formula, space group, case, method, remark, result, experimental value
rhombohedral Co3CuRu, R3m, -, PET-OMat-S (machine-learned potential), without LO-TO splitting, maximum zone-center phonon frequency (no LO-TO splitting) 271 cm⁻¹, -
tetragonal AgHfZr2, P4/mmm, -, OFR2, -, DOS within ~0.2 eV of EF 0.805 states/eV per atom; mean Fermi velocity ⟨vF⟩ 2.794 10⁵ m/s, -
tetragonal CoFePt2, P4/mmm, -, DFT-LDA, doubtful: it includes the strain energy of another functional's geometry, enthalpy of formation -0.1 eV atom⁻¹, -
trigonal AsBaO6Sb, P312, -, GGA-PBEsol, -, VRH shear modulus G 46.85 GPa; Hill-averaged Young's modulus 122.2 GPa; C11 224.3 GPa; C12 102.2 GPa; C13 54.10 GPa, -
triclinic Fe7PdPt4, P-1, -, PET-OMat-S (machine-learned potential), -, volume 14 Å³ per atom, -
Cd4Pd2GaAl, P-6m2, -2.4% biaxial strain in the (0001) plane, r2SCAN-L, -, volume 18 Å³ per atom, -
fluorite-type Al2Pt, Fm-3m, uniaxially strained by -1% along [111], EAM (force field), -, volume 17 Å³ per atom, unstrained Al2Pt (Fm-3m): volume 17.20 Å³/atom (diffraction)
monoclinic N6Zn, C2, +2.4% (010) biaxial strain, r2SCAN-L, -, calculated minimum direct band gap 3.794 eV, -
TaTiN, P4/nmm, -, RPA@r2SCAN, -, enthalpy of formation -0.8 eV atom⁻¹, -
orthorhombic CNb3Pb, Cmcm, -, GGA-PBEsol, -, enthalpy of formation -0.3 eV atom⁻¹, -
triclinic C6H12Se2, P-1, -, HSE06+D3, -, calculated electronic band gap 2.8 eV, -
monoclinic PdPtSi4V6, Pm, uniaxially strained by -3% along [010], GGA-PBEsol, -, DOS within ~0.4 eV of EF 0.789 states/eV per atom; strain energy 5.104 meV atom⁻¹; stress along the uniaxial loading direction (positive for tension) -3.529 GPa, -
monoclinic C3MoTaTi, C2/m, -, RPA@r2SCAN, -, energy relative to the Imm2 ordering 3.300 meV atom⁻¹, -
SrAuAs, P-6m2, -, r²SCAN, -, C13 23.61 GPa; C33 91.24 GPa; C44 23.90 GPa; Poisson's ratio (Voigt–Reuss–Hill average) 0.279; longitudinal wave speed cL in a polycrystal 3.663 km/s; transverse acoustic velocity vT in polycrystalline form 2.030 km/s, -
rhombohedral Co2HfNiO6, R3, +2.4% (0001) biaxial strain, HSE, -, CBM effective mass 1.37 mₑ, -
hexagonal CInMoTi, P6_3mc, -, SevenNet-0 (machine-learned potential), -, bulk modulus K 157 GPa, -
rhombohedral Bi2CdK2Rb2, R-3m, +2% (10-10) biaxial strain, r²SCAN, doubtful, hole effective mass mh* harmonically averaged over directions 1.326 mₑ, -
monoclinic CdLi2S2Se2Si, Cc, -1.5% (001) biaxial strain, r²SCAN, -, volume 22 Å³ per atom, -
tetragonal CaMnSb2, P4/nmm, -, PET-OMat-S (machine-learned potential), -, enthalpy of formation -0.4 eV atom⁻¹, -
trigonal LuN2Y, P-3m1, "(0001) biaxial strain, ε∥ = +2.4%, ε⊥ = 0", SCAN0, -, calculated electronic band gap 2.0 eV, -
Sc2CrCo9, P4/mmm, -, GGA-PBEsol, doubtful, enthalpy of formation -0.1 eV atom⁻¹, -
monoclinic CrCuP2Se6, C2, -, HSE, doubtful: it includes the strain energy of another functional's geometry, enthalpy of formation -0.4 eV atom⁻¹, -
Cr11Si5, Pm-3m, -, GGA-PBEsol, doubtful, enthalpy of formation -0.2 eV atom⁻¹, -
FeTi2S4, F-43m, +3% biaxial strain in the (111) plane, LAK, -, DOS within ~0.4 eV of EF 0.728 states/eV per atom; spin polarization near the Fermi level 33.35 %; highest spin moment of any atom 3.176 Bohr magnetons, -
cubic CoIr3, Pm-3m, "(001) biaxial strain, ε∥ = +2.4%, ε⊥ = 0", GGA-PBEsol, -, DOS within ~0.2 eV of EF 1.538 states/eV per atom; mean Fermi velocity ⟨vF⟩ 3.758 10⁵ m/s; strain energy 36.21 meV atom⁻¹; mean biaxial stress (tension positive) 17.27 GPa, -
rhombohedral GaO4ScZn, R3m, +1.2% (0001) biaxial strain, PET-OMAD-S+D3(BJ) (machine-learned potential), -, volume 11 Å³ per atom, -
SrNiPdSi, P-6m2, -, r²SCAN, -, volume 20 Å³ per atom, -
trigonal AuBi2Pt, P-3m1, -, rMS-RPBEl, -, enthalpy of formation -0.2 eV atom⁻¹, -
trigonal Ta4V5, P-3m1, lattice parameters set to Ta4Nb5 values, HSE, -, calculated electronic band gap 0.0 eV, -
monoclinic Br8C10N2, P2_1/c, pressurized to 3 GPa, rVV10, without LO-TO splitting, maximum zone-center phonon frequency (no LO-TO splitting) 2075 cm⁻¹, -
monoclinic CdNb2O6, C2/m, -, TASK, -, calculated minimum direct band gap 4.245 eV, -
tetragonal AlCs3F6, I4/m, -, r²SCAN, doubtful, hole effective mass mh* harmonically averaged over directions 8.621 mₑ, -